Computed values

We ran DFT (PBEsol) on Sn2BO3Br [P321, No. 150] (on the lattice of Pb2BO3Br) and found that its elastic constant C33 is 32.06 GPa, its elastic constant C44 is 9.39 GPa, its Poisson's ratio (Hill average) is 0.286, its longitudinal speed of sound in a polycrystal is 3.184 km/s, its transverse speed of sound in a polycrystal is 1.742 km/s and its elastic Debye temperature is 212.1 K.
We ran hybrid DFT (HSE06) on ordered MgHf0.5Zr0.5N2 [P2/m, No. 10] (+2% biaxial strain in the (001) plane, other dimensions held) (remark: doubtful) and found that its mean electron effective mass is 0.37 electron masses.
When the Sr-Ca-Mg compound SrCa4Mg [P4/mmm, No. 123] is calculated with DFT (PBEsol), the lattice constant a is 4.009 Å, the lattice constant c is 14.59 Å, the density is 1.928 g/cm³ and the mean distance to the nearest neighbour is 3.644 Å.
We ran PBEsol+DMFT on the Mn-Ni-Zn compound MnNiZn6 [I4/mmm, No. 139] (at 12 GPa) and found that its largest lasting moment of a d shell in the paramagnet is 1.122 μB, its largest instantaneous moment of a d shell is 2.244 μB and its mass enhancement of the quasiparticles is 1.829.
We ran DFT (r2SCAN) on Mg4SnS2Se3 [R-3m, No. 166] and found that its volume is 20.6 Å³ per atom.
We ran DFT (PBEsol) on CdMg2ZnTe4 [Pmm2] and found that its transverse speed of sound in a polycrystal is 1.738 km/s and its elastic Debye temperature is 183.0 K.
We ran AM05 on the Nb-Ga-Pb compound Nb6GaPb [Pm-3, No. 200] and found that its volume is 17.9 Å³ per atom.
When TaMo2N3 (tantalum molybdenum nitride) [R32, No. 155] is calculated with SCAN, the density of states within about 0.2 eV of the Fermi level is 0.496 states/eV per atom.
We ran DFT (PBEsol) on UCuAs2 [P4/nmm] and found that its elastic constant C13 is 89.94 GPa, its elastic constant C33 is 132.1 GPa, its elastic constant C44 is 71.08 GPa, its largest spin moment on one atom is 1.835 μB, its Poisson's ratio (Hill average) is 0.284 and its longitudinal speed of sound in a polycrystal is 4.268 km/s.
When Mn5Ga2Si (manganese gallium silicide) [I4/mmm, No. 139] is calculated with hybrid DFT (HSE06), the calculated band gap is 0.00 eV.
When TiNBr [R-3m] (+1.5% biaxial strain in the (0001) plane, other dimensions held) is calculated with r²SCAN+D3(BJ), the calculated band gap is 0.86 eV.
When BaSrHfS4 [Cmmm] (+1% biaxial strain in the (001) plane) is calculated with DFT-LDA (remark: doubtful), the mean electron effective mass is 0.24 electron masses.
When CuWSe4 (copper tungsten selenide) [P2/c, No. 13] is calculated with DFT (PBEsol), the calculated band gap is 0.00 eV.
We ran hybrid DFT (HSE06) on ScBiO3 (scandium bismuth oxide) [C2/m, No. 12] and found that its formation energy is -2.44 eV per atom.
When ordered Hf0.25Ti1.75N2O [Imm2, No. 44] is calculated with DFT (r2SCAN) (remark: doubtful), the hole mass (harmonic mean over directions) is 0.640 m_e.
We ran MACE-MPA-0 (machine-learned potential) on BaGaO3 (barium gallium oxide) [Pm-3m, No. 221] (remark: without LO-TO splitting) and found that its highest zone-center phonon frequency is 442 cm⁻¹.
We ran DFT (r2SCAN) on Pb4CdS2Se3 [R-3m, No. 166] and found that its elastic constant C13 is 43.64 GPa, its elastic constant C33 is 83.61 GPa, its elastic constant C44 is 30.69 GPa, its Poisson's ratio (Hill average) is 0.315, its longitudinal speed of sound in a polycrystal is 3.420 km/s and its transverse speed of sound in a polycrystal is 1.776 km/s.
We ran DFT (r2SCAN) on the Be-Hf compound Be2Hf [P6/mmm, No. 191] (remark: without LO-TO splitting) and found that its highest zone-center phonon frequency is 633 cm⁻¹.
When Ba2SiGeTe6 [P-1] (P-1 order with 0% unlike pairs) is calculated with DFT (PBEsol), the volume is 35.0 Å³ per atom.
When C12H16HgN2S8 [C2/m, No. 12] is calculated with rVV10, the volume is 13.7 Å³ per atom.
When AgSnGaF6 (silver tin gallium fluoride) [P3, No. 143] is calculated with r²SCAN+rVV10, the formation energy is -2.36 eV per atom.
When Cs2BaZn2Te4 (cesium barium zinc telluride) [C2/m, No. 12] is calculated with DFT (PBEsol), the volume is 37.9 Å³ per atom.
When KH2PO3S [Cm, No. 8] (+2% biaxial strain in the (001) plane) is calculated with PET-OMat-S (machine-learned potential), the volume is 15.5 Å³ per atom. When unstrained KH2PO3S (Cm) is measured, the volume is 14.40 Å³/atom (293 K, diffraction).
When WAl2Mo2C5 [R3m] is calculated with DFT (r2SCAN), the density of states within about 0.2 eV of the Fermi level is 0.356 states/eV per atom.